Formula  Symmetry  Case  Functional  Remark  Result  measured
orthorhombic GdVO3 (100)  -  film thickness 5.6 Å  DFT-PBEsol  not the ground state  mean distance to the nearest neighbour 1.966 Å; distance between the film's outermost nuclei 4.671 Å; shortest distance between two atoms 1.854 Å  -
B2 cobalt monosilicide  -  Nb substituting for Co (Nb_Co), 25% Nb doping  DFT-r2SCAN  doubtful  net spin moment of the cell 1.018 μB; largest spin moment on one atom 0.528 μB  -
rhombohedral perovskite BiAlO3  -  Ta substituting for Al (Ta_Al), substituted fraction x = 1/8  DFT (LDA)  doubtful: it includes the strain energy of another functional's geometry  substitution energy 2.6 eV  -
CuPtSb (001)  Cmce  film thickness 6.4 Å  DFT (LDA)  -  density of states within about 0.2 eV of the Fermi level 0.461 states/eV per atom  -
D024 ZrPt3 (0001)  -  film thickness 20.8 Å  DFT-HSE06  -  density of states within about 0.2 eV of the Fermi level 0.150 states/eV per atom  -
Rb2GeBr2I2  I4/mmm  -  r²SCAN+SOC  -  mean electron effective mass 0.19 electron masses  -
Mg2YNi  -  slab model of the (001) surface, thickness ≈ 12 Å, indices referred to the ordered cell, In substituted for the outermost Mg  DFT-PBEsol  -  mean distance to the nearest neighbour 2.697 Å; height between the outermost atoms 11.15 Å; distance from a replaced site to the nearest atom of the rest of the film 2.576 Å  -
Ag4Zn5Al (101)  P4/mmm  film thickness 11.0 Å  AM05  -  density of states within about 0.2 eV of the Fermi level 0.265 states/eV per atom  -
Ir5Co  P2/m  -  DFT-r2SCAN  -  volume 14 Å³ per atom  -
MgTiAu4 (010)  Cmmm  film thickness 17.2 Å  MS-PBEl  -  density of states within about 0.2 eV of the Fermi level 0.539 states/eV per atom  -
YCuS2  P3m1  (11-20) surface, 3.9 Å film  vdW-DF-cx  -  electron affinity 2.9 eV  -
NiCu4 (110)  I4/m  film thickness 4.0 Å  DFT-r2SCAN  -  work function 4.5 eV  -
In2GaAsSb2 (100)  I-4m2  film thickness 6.6 Å  DFT-r2SCAN  -  electron affinity 4.5 eV  -
RbCuTe3  C2/c  -  DFT-r2SCAN  -  lattice constant a 7.746 Å; lattice constant b 10.86 Å; lattice constant c 7.957 Å  -
Zn3In2Ge3N8  Pm  neutral N vacancy defect (Vac_N) (site 6 of 8), 32 atoms per supercell, pure elements as reference  MACE-MPA-0 (machine-learned potential)  -  formation energy 1.2 eV  -
Pb2SnSe3  P2/m  -  DFT-HSE06  -  theoretical widest gap near the Fermi level 0.300 eV; theoretical gap between filled and empty levels 0.300 eV  Pb2SnSe3 (alloy, Fm-3m): band gap 0.1 eV (film, doped, 2 K, infrared Landau-level magneto-spectroscopy)
SrMgAu2Zn2 (11-20)  P-3m1  film thickness 6.7 Å  DFT-r2SCAN  -  density of states within about 0.2 eV of the Fermi level 0.535 states/eV per atom  -
Hf3PtSe8  C2/m  nanosheet, number of layers: 1  r²SCAN+D3(BJ)  -  cleavage energy 0.3 J/m²  -
calcium ruthenium trioxide  R-3c  -  DFT-PBEsol  -  elastic constant C33 195.4 GPa; elastic constant C44 38.97 GPa; Poisson's ratio (Hill average) 0.373; longitudinal speed of sound in a polycrystal 6.358 km/s; transverse speed of sound in a polycrystal 2.861 km/s; elastic Debye temperature 430.1 K  CaRuO3 (Pnma): Debye temperature 370 K (calorimetric, from low-temperature T^3 term, 3 to 10 K)
W2S3Te  C2/m  nanosheet, layer count 4  HSE06+D3(BJ)  -  theoretical band gap 1.2 eV  -
AlIn2Ga3PAs5  R3  -  PET-OMat-S (machine-learned potential)  -  formation energy -0.3 eV per atom  -
Ti4AuC2Sb  P-6m2  neutral Au vacancy defect (Vac_Au), periodic cell with 32 atoms  DFT-r2SCAN  -  density of states within about 0.4 eV of the Fermi level 0.632 states/eV per atom  -
MgHfPd2  P63/mmc  Cu substituting for Pd (Cu_Pd), substituted fraction x = 1/16  DFT-r2SCAN  -  density of states within about 0.4 eV of the Fermi level 0.566 states/eV per atom  -
PdCuAl2 (110)  Fm-3m  film thickness 10.6 Å  r²SCAN+SOC  doubtful: it includes the strain energy of another functional's geometry  surface energy 1.2 J/m²  -